Computed values

With optB88-vdW, we obtain for stannite-type copper zinc germanium selenide a cell length a of 5.649 angstrom and a lattice constant c of 11.322 angstrom. When Cu2ZnGeSe4 (I-42m) is measured, a = 5.606 Å (reported as stannite, Cu/Zn disorder likely, X-ray diffraction).
Calculations on millerite (nickel(II) sulfide) with r²SCANh (remark: in its own antiferromagnetic order) yield a magnetization M of 0.00 μ_B/atom.
Calculations on bismuthinite (bismuth sulfide) (Pnma, no. 62) with vdW-DF-cx yield a second-order elastic constant C33 of 72.3 GPa, a second-order elastic constant C44 of 34.9 GPa and a second-order elastic constant C66 of 13.1 GPa.
With CAM-B3LYP, we obtain for double perovskite cesium sodium bismuth chloride (at the r2SCAN+rVV10 geometry) a theoretical band gap of 7.46 eV. In experiments on it, the optical gap is 3.42 eV (UV-vis absorption).
With revPBE+D3, we obtain for green phase BaSm2CuO5 (remark: in its own antiferromagnetic order; 4f moments left out) a magnetization M of 0.00 μ_B/atom.
With vdW-DF2, we obtain for K2EuGeSe5 (P21/c, no. 14) (remark: it relaxed far from the starting structure; in its own antiferromagnetic order) a magnetization M of 0.00 μ_B/atom.
Calculations on MnGeAs2 (I-42d) with r²SCAN (remark: in its own antiferromagnetic order) yield a magnetization M of 0.00 μ_B/atom.
With PET-OMATPES (a learned potential that was trained on r²SCAN), at its own relaxed structure and not DFT's, we obtain for Mg2Cu (Fddd, no. 70) an E_f of -0.09 eV per atom. When it is measured, the formation enthalpy is -29.5 kJ/mol (orthorhombic, 298 K).
With PBE+D3, we obtain for BGSe (Pc, no. 7) a cell length a of 7.646 angstrom, a lattice parameter b of 6.519 angstrom, a lattice constant c of 14.681 angstrom and a lattice angle β of 121.13 degrees. Experimentally, it has a = 7.625, b = 6.511, c = 14.702 Å (X-ray diffraction, on the paper's own axes).
With G0W0@r²SCAN, we obtain for LaSbS2Br2 (P21/c, no. 14) (at the r2SCAN+rVV10 geometry) a theoretical band gap of 3.53 eV.
Calculations on C15 ScAl2 (Fd-3m, no. 227) with HSEsol yield an E_f of -0.53 eV per atom. In experiments on it, the formation enthalpy is -141.6 kJ/mol (reaction calorimetry).
Calculations on paratellurite (tellurium dioxide) with LAK yield a mean atomic volume of 15.6 Å^3/atom. Experimentally, it has a volume of 14.70 Å³/atom (diffraction).
Calculations on wurtzite InN (P63mc) with SCAN yield a cell length a of 3.541 angstrom and a lattice constant c of 5.718 angstrom. As measured, it has a = 3.545, c = 5.703 Å (wurtzite, polycrystal, c-axis oriented).
With RPBE, we obtain for defect chalcopyrite mercury indium selenide a mean atomic volume of 32.5 Å^3/atom. Measurements on it find a volume of 28.00 Å³/atom (diffraction).
With r²SCAN+U, we obtain for BaFe12O19 (P63/mmc) (remark: the highest polar mode's) a TO phonon frequency at Γ of 687 cm-1.
Calculations on cubic perovskite barium iridate with MS2 yield a magnetization M of 0.00 μ_B/atom. In experiments on BaIrO3 (9R, C2/m), the saturation moment per atom is 0.006 μB (single crystal, weak ferromagnetism, approximate, below Tc).
Calculations on fluorite CdF2 (Fm-3m) with r²SCAN yield a mean atomic volume of 13.0 Å^3/atom. As measured, CdF2 (Fm-3m) has a volume of 13.03 Å³/atom (diffraction).
With AFQMC, we obtain for dolomite calcium magnesium carbonate (R-3, no. 148) (structure from r2SCAN relaxation) a crystal cohesive energy of 5.84 eV per atom.
Calculations on NaBa2Cu3S5 (C2/m) (on the r2SCAN structure) with HSE yield a theoretical lowest direct bandgap of 2.07 eV.
With rev-vdW-DF2, we obtain for scheelite-type strontium molybdate a longitudinal elastic wave velocity of 5.00 km/s, a transverse sound velocity of 2.72 km/s and a Debye temp. of 368 K. When it is measured, the longitudinal speed of sound is 5.079 km/s (Hill average from single-crystal elastic constants, ultrasonic pulse), the transverse speed of sound is 2.83 km/s (298 K, Hill average from single-crystal elastic constants, ultrasonic pulse) and the Debye temperature is 252 K (scheelite, from elastic constants).
With RPBE, we obtain for cubic Sc2O3 (Ia-3) a G_iso of 76.6 GPa, a tensile modulus (isotropic) of 197 GPa, an isotropic Poisson ratio ν of 0.288, a second-order elastic constant C11 of 252 GPa, a second-order elastic constant C12 of 106 GPa and a second-order elastic constant C13 of 106 GPa. In the lab, it shows a shear modulus of 90.5 GPa (on a polycrystal), a Young's modulus of 225 GPa (ceramic) and a Poisson's ratio of 0.288 (polycrystal, 99.8% dense, ultrasonic pulse-echo).
Calculations on cubic iron(II,III) oxide with BEEF-vdW yield a longitudinal elastic wave velocity of 6.74 km/s, a transverse sound velocity of 3.20 km/s and a Debye temp. of 485 K. Measurements on it find a longitudinal speed of sound of 7.4 km/s (magnetite, mean value for mineral), a transverse speed of sound of 3407 m/s (magnetite, inverse spinel, single crystal, isotropic average from single-crystal constants, GHz ultrasonic interferometry) and a Debye temperature of 334 K (300 to 800 K, effective value for Fe on tetrahedral A site only, from recoil-free fraction, Mössbauer line areas).
Calculations on Bi2ZnB2O7 (Pba2) with r²SCANh yield a static relative permittivity of 19.5. As measured, it has a static permittivity of 18.3 (orthorhombic, single crystal, 298 K, component eps33, constant stress).
With revTPSS, we obtain for Ce3Al (P63/mmc) a magnetization M of 0.21 μ_B/atom.